formula	symmetry	case	theory	remark	result	observed
Al2GaLi3O6	C2/m	-	MACE-MPA-0 (machine-learned potential)	-	modulus of rigidity (Hill average) 137.9 GPa; modulus of elasticity (Hill average) 330.8 GPa; highest Γ-point phonon frequency of the simulation cell 759.1 cm⁻¹; energy relative to the composition-weighted average of LiGaO2 and LiAlO2 in their P4/mmm forms 4.040 meV/atom	-
ordered Ti0.5Zr0.5	-	(100)-oriented slab, film thickness ca. 8 Å, Miller–Bravais indices {11-20} in the hexagonal parent, Nb substitution at the outermost Ti positions	rSCAN	-	electronic DOS in a window of about ±0.2 eV centered on the Fermi energy 1.188 states/eV per atom	-
GeSi8Sn3	P31m	V_Si^0 center (next to 1 Ge and 3 Sn), vs. pure elements, 36 atoms/cell	GGA-PBEsol	-	formation energy E_f 0.84 eV	-
α-PtO2	P-3m1	sheet, 3 layers	LDA	-	valence band maximum below the vacuum level 7.19 eV	-
AsCuNa	P6_3/mmc	V_As^0 center, 24-atom simulation cell	LDA	doubtful	electronic DOS in a window of about ±0.4 eV centered on the Fermi energy 0.398 states/eV per atom	-
ordered Ga1.5Al0.5S3	R3	Sn_Ga center (site 2 of 3), 1 out of 9	GGA-PBEsol	doubtful	calculated maximum gap around the Fermi energy 0.703 eV	-
cesium hexafluorobismuthate	R-3	(11-20) surface, film thickness 12.4 Å	GGA-PBE	-	electron affinity (EA) 6.64 eV	-
BBaF2InO3	P-62c	-	HSEsol	-	calculated maximum gap around the Fermi energy 5.440 eV; calculated energy gap between occupied and unoccupied states 5.440 eV	-
ScTaGa2As2	F222	(110) surface, 6.6 Å film	GGA-PBEsol	-	WF 4.24 eV	-
AuTeI	P21/c	(001) surface, 10.7 Å film	GGA-PBEsol	-	valence band maximum below the vacuum level 5.80 eV	-
Cd3Mg2SeTe4	Cm	-	GGA-PBE	-	atomic volume 33.7 Å3/atom	-
MgZnO2	R3m	(11-20) surface, 6.5 Å film	rigid-ion Morse (force field)	-	surface energy γ 1.28 J/m2	-
cubic ZIS	Fd-3m	-	r²SCAN	-	atomic volume 21.5 Å3/atom	volume = 21.21 Å³/atom (diffraction)
NiSiV	F-43m	v_V^0 center, vs. pure elements, 24 atoms/cell	MACE-MPA-0 (machine-learned potential)	-	formation energy E_f 1.18 eV	-
CoGe2NiSi2	R-3m	(11-20) surface, film thickness 5.8 Å	GGA-PBEsol	-	WF 4.80 eV	-
Ta2PdS6	C2/m	sheet, 2 layers	GGA-PBE	-	electronic DOS in a window of about ±0.2 eV centered on the Fermi energy 0.142 states/eV per atom	-